First-principles data

KBiP2S6 [P21] / G0W0 with spin-orbit coupling / calculated band-gap energy 2.78 eV [lab value: band gap 2.3 eV (powder, 295 K, UV-vis diffuse reflectance)]
NbBO4 [No. 141] / hybrid DFT (HSE06) / calculated band-gap energy 4.28 eV
Be2SnAs6 [C2/m] / DFT (r2SCAN) / calculated band-gap energy 0.22 eV
KSbO2 [No. 15] / hybrid DFT (HSE06) / calculated band-gap energy 2.81 eV